Calculated properties

## chalcopyrite lithium gallium selenide
r2SCAN+D4 results
calculated band gap: 2.76 eV
measured: band gap 3.4 eV (powder, optical band gap)

## Ti₂NSb [No. 194]
hybrid DFT (HSE06) results
calculated band gap: 0.00 eV

## CdI2-type vanadium diiodide, +1.5% [1-100] uniaxial strain
HSE06+D3 results
calculated band gap: 3.54 eV

## Mg2Hg2ZnS5 [Cm]
PBE0+SOC results
calculated band gap: 2.80 eV

## HfWTi2Si4 [Pm], on the lattice of HfZrTi2Si4
DFT (PBEsol) results
calculated band gap: 0.00 eV

## Pd₃Cu₅ [No. 65], +1.6% [001] uniaxial strain
DFT (PBEsol) results
calculated band gap: 0.00 eV

## Pd₉Al₂Sn [No. 164]
hybrid DFT (HSE06) results
calculated band gap: 0.00 eV

## YSc2C2 [P-3m1]
HISS results
calculated band gap: 0.00 eV